At the DFT (r2SCAN) level, murashkoite (FeP) shows a formation energy of -0.45 eV per atom. When FeP (Pnma) is measured, the formation enthalpy is -28 kcal/mol, or -0.607 eV/atom (298 K).
According to r2SCAN+rVV10, cubic Pb1 S2 (Pa-3, No. 205) has a formation energy of -0.37 eV per atom.
According to DFT (r2SCAN), trigonal F6 K1 Na1 Th1 (P-3, No. 147) has a formation energy of -3.87 eV per atom.
According to DFT (r2SCAN), double perovskite Ba2YBiO6 has a formation energy of -2.67 eV per atom.
At the DFT (r2SCAN) level, CaCrO4 (I41/amd) shows a formation energy of -2.53 eV per atom. In the lab, it shows a formation enthalpy of -1379 kJ/mol (tetragonal).
According to DFT (r2SCAN), triclinic Cs2 Ge1 Li2 O4 (P-1, No. 2) has a formation energy of -1.98 eV per atom.
According to DFT (r2SCAN), Sc2Rh3Sn2 (R3m) has a formation energy of -0.96 eV per atom.
At the r2SCAN+rVV10 level, rhombohedral Gd1 Na1 Se2 (R-3m, No. 166) shows a formation energy of -1.96 eV per atom.
At the r2SCAN+U level, monoclinic Ba1 O14 P4 Ti2 (C2/c, No. 15) shows a formation energy of -2.88 eV per atom.
At the DFT (r2SCAN) level, Cu2Ti3O8 (C2/m) shows a formation energy of -2.45 eV per atom.
At the DFT (r2SCAN) level, monoclinic Cr1 Mg1 O4 (C2/m, No. 12) shows a formation energy of -2.26 eV per atom. Measurements on Cr1 Mg1 O4 (phase not stated) find a formation enthalpy of -321.1 kcal/mol, or -2.321 eV/atom (298 K).
At the DFT (r2SCAN) level, orthorhombic Be1 F4 Tl2 (Pnma, No. 62) shows a formation energy of -2.64 eV per atom.
According to r2SCAN+rVV10, trigonal Pt1 S1 Se1 (P3m1, No. 156) has a formation energy of -0.43 eV per atom.
According to DFT (r2SCAN), SrCaTi2O6 (Pmc21) has a formation energy of -3.44 eV per atom.
According to r2SCAN+U, perovskite TmCrO3 has a formation energy of -3.29 eV per atom.
According to r2SCAN+rVV10, orthorhombic Ba2 S3 Zn1 (Pnma, No. 62) has a formation energy of -1.98 eV per atom.
At the DFT (r2SCAN) level, trigonal N2 Sr1 Zn2 (P-3m1, No. 164) shows a formation energy of -0.43 eV per atom.
At the DFT (r2SCAN) level, monoclinic Ca1 O6 V2 (C2/m, No. 12) shows a formation energy of -2.81 eV per atom. Experimentally, Ca1 O6 V2 (C2/m) has a formation enthalpy of -2329 kJ/mol, or -2.682 eV/atom (298 K, Kubaschewski's thermochemical tables).
At the DFT (r2SCAN) level, tetragonal Li1 Rb1 S1 (P4/nmm, No. 129) shows a formation energy of -1.39 eV per atom.
According to DFT (r2SCAN), YCuZnP2 (P3m1) has a formation energy of -0.91 eV per atom.
At the r2SCAN+U level, monoclinic Ba2 Co4 O11 Pr2 (P2/m, No. 10) shows a formation energy of -2.27 eV per atom.
At the DFT (r2SCAN) level, orthorhombic ordered Mg2.5Zn0.5N2 (Pmmn, No. 59) shows a formation energy of -0.70 eV per atom.
At the r2SCAN+U level, monoclinic Cr1 O4 Re1 (C2/m, No. 12) shows a formation energy of -2.05 eV per atom.
At the DFT (r2SCAN) level, trigonal Ba3 Ca1 O9 Ta2 (P-3m1, No. 164) shows a formation energy of -3.35 eV per atom.